First-principles data

| Compound | Space group | Theory | Result | experiment |
|---|---|---|---|---|
| francium uranium sulfide Fr4US5 | I4, tetragonal | r2SCAN+rVV10 | average Bader volume per Fr atom 43.1 Å3; average Bader volume per U atom 20.1 Å3; average Bader volume per S atom 36.0 Å3 | - |
| strontium iron phosphide SrFeP | P4/nmm, tetragonal | r2SCAN+rVV10 | DOS at E_F 0.46 per eV per atom | - |
| YAg5Zn2 intermetallic | Immm, orthorhombic | DFT (r2SCAN) | E_f -0.12 eV per atom | - |
| Ta5V5Ge6 | Amm2 | DFT (r2SCAN) | Ta 5d orbital occupancy per atom 4.1; occupied Ta 5d band centre relative to E_F -2.56 eV; V 3d orbital occupancy per atom 4.0; occupied V 3d band centre relative to E_F -1.91 eV; Ge 4s orbital occupancy per atom 1.3; occupied Ge 4s band centre relative to E_F -9.86 eV | - |
| HfIr4Zn2Sn intermetallic | P4/mmm, tetragonal | DFT (r2SCAN) | interband imaginary permittivity ε″ at 3 eV 17; interband imaginary permittivity ε″ at 5 eV 10 | - |
| barium lutetium oxide BaLu2O4 | Pnma, orthorhombic | DFT (r2SCAN) | electron effective mass m* 0.60 mₑ | - |
| Ti4Fe intermetallic | I4/mmm, tetragonal | DFT (r2SCAN) | principal component of the electric field gradient at the iron site -0.28 ×10²¹ V/m²; Fe-site field-gradient asymmetry parameter 0.30 | - |
| strontium aluminum tin sulfide Sr2AlSnS5 | Cmc2_1, orthorhombic | DFT (r2SCAN) | atomic volume 23.9 A^3/atom | - |
| BeGeP2 | I-42d, tetragonal | DFT (r2SCAN) | m_e* (DOS) 0.61 mₑ; effective conduction band density of states (300 K) 1.2e+19 cm^-3; energy distance from the lowest conduction band to the next 0.00 eV; valence-band hole effective mass 0.37 mₑ; DOS effective mass m*_DOS (holes) 1.0 mₑ; VB effective density of states at 300 K 2.6e+19 cm^-3 | - |
| LaIn2Pb intermetallic | P4/mmm, tetragonal | DFT (r2SCAN) | hyperbolic bandwidth 0.00 eV; interband ε_2 averaged over 800–2500 nm 42 | - |
| Rb3YAs2S8 | P2_1, monoclinic | r2SCAN+rVV10 | E above hull 0.0 meV atom⁻¹; cohesive energy 3.78 eV per atom; volumetric mass density 3.25 g/cc | - |
| alpha-silver antimony disulfide | C2/c, monoclinic | DFT (r2SCAN) | electron effective mass m* 0.71 mₑ | - |
| rubidium plutonium tin bromide RbPuSn2Br8 | P-1, triclinic | r2SCAN+rVV10 | effective electron mass at 5° to the a direction 32 mₑ | - |
| cesium lithium hafnium fluoride CsLiHfF6 | P-31c, trigonal | r2SCAN shifted to the HSE06 gap | static refractive index n(0) 1.43; clamped-ion dielectric permittivity ε(∞) 2.04; n at 589 nm 1.44; birefringence Δn at long wavelengths 0.000; birefringence value (Δn) at λ = 589 nm 0.000; ν_d 88 | - |
| BaHgSbH | P3m1, trigonal | r2SCAN+rVV10 | m_e* (DOS) 0.059 mₑ; effective conduction band density of states (300 K) 3.6e+17 cm^-3; energy distance from the lowest conduction band to the next 1.79 eV; valence-band hole effective mass 0.22 mₑ; DOS effective mass m*_DOS (holes) 0.46 mₑ; VB effective density of states at 300 K 7.8e+18 cm^-3 | - |
| calcium zirconium arsenide CaZrAs | I4/mmm, tetragonal | DFT (r2SCAN) | atomic volume 23.2 A^3/atom | - |
| tantalum niobium selenide TaNbSe | P4/nmm, tetragonal | r2SCAN+rVV10 | real part ε_1 of the complex permittivity for 633 nm light -1.3; imaginary permittivity ε″ at 633 nm 16 | - |
| Au6ZnIn intermetallic | Fmmm, orthorhombic | DFT (r2SCAN) | average net Bader charge per Au atom -0.27 e; average net Bader charge per Zn atom 0.69 e; average net Bader charge per In atom 0.94 e | - |
| Pb2(BO3)Br | P321, trigonal | hybrid DFT (HSE06) | calculated smallest direct gap 4.40 eV; calculated energy gap including spin-orbit interaction 3.91 eV; calculated lowest direct bandgap including spin-orbit interaction 4.01 eV | band gap 3.33 eV (UV absorption edge) |
| BaPt2Cu intermetallic | R-3m, rhombohedral | DFT (r2SCAN) | principal component of the electric field gradient at the barium site -16.3 ×10²¹ V/m²; Ba-site field-gradient asymmetry parameter 0.00; magnitude of the Ba quadrupole coupling constant 92.8 MHz; Ba NQR frequency ν_NQR (highest line) 46.4 MHz; principal component of the electric field gradient at the copper site 4.72 ×10²¹ V/m²; Cu-site field-gradient asymmetry parameter 0.00 | - |
| Zn2GeF8 | C2/m, monoclinic | r2SCAN shifted to the HSE06 gap | static refractive index n(0) 1.49; clamped-ion dielectric permittivity ε(∞) 2.22; n at 589 nm 1.50; birefringence Δn at long wavelengths 0.009; birefringence value (Δn) at λ = 589 nm 0.009; ν_d 90 | - |
| bismuth vanadium sulfide BiVS2 | P-1, triclinic | DFT (r2SCAN) | (ρλ)_max (worst transport axis) 182 ×10⁻¹⁶ Ω m² | - |
| La3Co2Ge4 | C2/m | DFT (r2SCAN) | atomic volume 21.6 A^3/atom | - |
| Dy2Ni12P7 | P-6 | DFT (r2SCAN) | average net Bader charge per Dy atom 1.62 e; average net Bader charge per Ni atom 0.10 e; average net Bader charge per P atom -0.64 e | - |